With HSE06 hybrid DFT, we obtain for K2Na4O5Zn2 [P4_2/mnm, tetragonal] a calculated least direct gap of 2.77 eV.
With HSE06 hybrid DFT, we obtain for Ba4Hf3O10 [I4/mmm, tetragonal] a calculated least direct gap of 5.29 eV, a density of 7.88 g/cm³ and an energy above competing phases of 0 meV/atom.
Calculations on BaCaO6Zr2 [Imm2, orthorhombic] with HSE06 hybrid DFT yield a calculated least direct gap of 5.31 eV.
With r²SCAN+U, we obtain for CuMg2V2O8 [P21/c] a calculated least direct gap of 2.29 eV.
With r2SCAN meta-GGA, we obtain for alpha-Fe2O3 [R-3c] a calculated least direct gap of 1.54 eV. Experiment gives it a smallest direct gap of 2.58 eV (corundum, photoelectrochemical spectral response).
Calculations on Co2KSe3 [P2_1/m, monoclinic] with r²SCANh yield a calculated least direct gap of 1.37 eV, a density of 4.80 g/cm³ and an energy above competing phases of 111 meV/atom.
With r²SCANh, we obtain for InScTe3 [Cmc2_1, orthorhombic] a calculated least direct gap of 1.47 eV, a calculated band gap with spin-orbit coupling of 1.08 eV, a density of 5.253 g/cm³ and an energy above competing phases of 14 meV/atom.
With HSE06 hybrid DFT, we obtain for BeCu2GeSe4 [I-4, tetragonal] a calculated least direct gap of 1.45 eV and a calculated band gap with spin-orbit coupling of 1.31 eV.
Calculations on magnesium thioaluminate (MgAl2S4) [I-4, tetragonal] with HSE06 hybrid DFT yield a calculated least direct gap of 4.47 eV. When MgAl2S4 (Pnma) is measured, the band gap is 4.14 eV (single crystal, 300 K, optical energy gap).
Calculations on GaGe2Sb [I-42d, tetragonal] with HSE06 hybrid DFT yield a calculated least direct gap of 0.41 eV and a calculated band gap with spin-orbit coupling of 0.27 eV.
Calculations on antiperovskite AsMg3N with HSE06 hybrid DFT yield a calculated least direct gap of 2.31 eV.
Calculations on In4SnO7 [Pmn21] with HSE06 hybrid DFT yield a calculated least direct gap of 2.87 eV and a calculated band gap with spin-orbit coupling of 2.23 eV.
Calculations on S2SeY2 [Immm, orthorhombic] with r²SCAN+rVV10 yield a calculated least direct gap of 2.58 eV.
Calculations on F6Mg2Sn [P-31m, trigonal] with HSE06 hybrid DFT yield a calculated least direct gap of 5.64 eV and a calculated band gap with spin-orbit coupling of 5.44 eV.
With HSE06 hybrid DFT, we obtain for K2N2Si [Ibam, orthorhombic] a calculated least direct gap of 3.52 eV.
With HSE06 hybrid DFT, we obtain for In4Se8Sn [R3m, rhombohedral] a calculated least direct gap of 0.58 eV and a calculated band gap with spin-orbit coupling of 0.40 eV.
With HSE06 hybrid DFT, we obtain for AlH6LiMg [R3, rhombohedral] a calculated least direct gap of 4.29 eV.
Calculations on PbZrO4 [P2/c] with DFT (PBEsol) yield a calculated least direct gap of 1.92 eV.
Calculations on Cu2CdGeTe2Se2 [Fmm2] with HSE06 hybrid DFT yield a calculated least direct gap of 0.58 eV and a calculated band gap with spin-orbit coupling of 0.46 eV.
With HSE06 hybrid DFT, we obtain for S8Sb4Si [F-43m, cubic] a calculated least direct gap of 2.22 eV.
With HSE06 hybrid DFT, we obtain for Br5In2La [Pnma, orthorhombic] a calculated least direct gap of 3.06 eV and a calculated band gap with spin-orbit coupling of 2.98 eV.
Calculations on CrVO4-type VPO4 [Cmcm] with HSE06 hybrid DFT yield a calculated least direct gap of 3.20 eV.
Calculations on BiAlS3 [P21/m] with HSE06 hybrid DFT yield a calculated least direct gap of 1.96 eV and a calculated band gap with spin-orbit coupling of 1.36 eV.
With r²SCAN+rVV10, we obtain for cesium telluride (Cs2Te) [Fm-3m, cubic] a calculated least direct gap of 2.55 eV. When Cs2Te (Pnma) is measured, the band gap is 3.2 eV (p-type).